First-principles data

Crystal & Symmetry & Case & experiment & Theory & Remark & Result \\
\hline
δ-NbN & - & - & - & vdW-DF-cx & doubtful & average DOS within approximately ±0.2 eV of the Fermi level 0.448 states/eV per atom \\
CsCNSe & Pnma & - & - & HSE06@PBE & - & calculated electronic band gap 4.9 eV \\
CoAg & P-6m2 & - & - & PBEsol & - & average DOS within approximately ±0.2 eV of the Fermi level 1.141 states/eV per atom; Fermi velocity averaged over the Fermi surface 3.001 10⁵ m/s; spin polarization around the Fermi energy -73.34 %; largest local magnetic moment (spin contribution) 1.801 μ_B \\
Al2B2N3Sb & P3m1 & at 20 GPa & - & PBEsol & - & lattice parameter a 2.993 angstrom; length of lattice vector c 10.33 angstrom; D_calc 4.959 g/cm3; mean nearest-neighbour distance 1.693 angstrom; distance from aluminum to the closest atom in its first coordination shell 1.830 angstrom; largest Al–ligand distance in the first coordination shell 1.847 angstrom \\
BaLaZr2O6 & Fm-3m & - & - & PBEsol & doubtful & average DOS within approximately ±0.2 eV of the Fermi level 0.365 states/eV per atom \\
LiCa2Tl & Fm-3m & - & - & PBE+D3(BJ) & - & average DOS within approximately ±0.2 eV of the Fermi level 0.513 states/eV per atom; Fermi velocity averaged over the Fermi surface 3.500 10⁵ m/s; polycrystalline shear modulus in the Voigt-Reuss-Hill approximation 21.65 GPa; Young's modulus E in the Hill approximation 52.31 GPa; c11 46.02 GPa; c12 21.80 GPa \\
AuVO2 & R-3m & - & - & r2SCAN & - & average DOS within approximately ±0.2 eV of the Fermi level 0.436 states/eV per atom; Fermi velocity averaged over the Fermi surface 3.253 10⁵ m/s; spin polarization around the Fermi energy 85.48 %; largest local magnetic moment (spin contribution) 0.872 μ_B \\
Ti2Ag & I4/mmm & at 1.5 GPa & - & EAM (force field) & - & volume per atom 18 Å³/atom \\
GeSi4C5 & P3m1 & - & - & GFN1-xTB (tight binding) & - & electron effective mass m* 0.54 m_0 \\
TaPtS4 & P2/m & - & - & PBE+D3(BJ) & - & ΔE_f -0.7 eV per atom \\
WMo3N4 & P63mc & - & - & WC & - & calculated electronic band gap 0.0 eV \\
Pb3Zr2Se7 & I4/mmm & - & - & PBE & doubtful: the gap is so narrow that the bands may be crossed or inverted & calculated lowest direct band-gap energy E_dir 0.586 eV \\
MoReS4 & R3m & at 1.5 GPa & - & revTPSS & - & average DOS within approximately ±0.2 eV of the Fermi level 0.661 states/eV per atom \\
Y3Al2 & P42/mnm & - & - & LDA & - & average DOS within approximately ±0.4 eV of the Fermi level 1.166 states/eV per atom \\
LaIrSi3 & I4mm & - & volume 18.04 Å³/atom (diffraction) & MACE-MPA-0 (machine-learned potential) & - & volume per atom 18 Å³/atom \\
MgTe & Fm-3m & - & - & PBE & - & polycrystalline shear modulus in the Voigt-Reuss-Hill approximation 30.88 GPa; Young's modulus E in the Hill approximation 75.88 GPa; aggregate compressional wave velocity V_P 4.306 km s⁻¹; transverse sound velocity v_t of the polycrystalline aggregate 2.554 km s⁻¹; Debye characteristic temperature from elastic data 281.9 K \\